Within r²SCAN+rVV10, CsLiNb22Bi4 (space group P4mm) (no spin) is found to have a volume per atom of 21 Å³/atom. Within r²SCANh, B2HfMgO6 (space group R-3) is found to have a volume per atom of 10 Å³/atom. B6Ta2V (space group P6/mmm) was studied in DFT-PBEsol, where its volume per atom equals 9 Å³/atom. BiF8IO8Zn6 (space group P2/m) was studied in r²SCAN+rVV10, where its volume per atom equals 12 Å³/atom. Ag3O16S4 (space group P-1) was studied in DFT (r2SCAN), where its volume per atom equals 14 Å³/atom. When Bi2O9W2 (Pbcn) is measured, the volume is 13.41 Å³/atom (298 K, diffraction). Bi2O9W2 (space group Pbcn) was studied in DFT (r2SCAN), where its volume per atom equals 14 Å³/atom. Within hybrid DFT (HSE06), Sr4Ti3O10 (space group I4/mmm) is found to have a volume per atom of 13 Å³/atom. Within DFT (r2SCAN), Ni4FeO5 (space group I4/m) is found to have a volume per atom of 9 Å³/atom.